Simulation summary

According to PBEsol, WC-type vanadium nitride (space group P-6m2, hexagonal) has an average volume per atom of 8.4 A^3/atom. As measured, VN (Fm-3m) has a volume of 8.77 Å³/atom (diffraction).
According to PET-OMAD-S (machine-learned potential), In3P2Sb (space group C222, orthorhombic) has an average volume per atom of 28.2 A^3/atom.
At the MACE-MPA-0 (machine-learned potential) level, AlI3O9 (space group P63, hexagonal) shows an average volume per atom of 15.0 A^3/atom.
At the PBEsol level, alpha-aluminum fluoride shows an average volume per atom of 11.0 A^3/atom. Experiment gives it a volume of 10.90 Å³/atom (diffraction).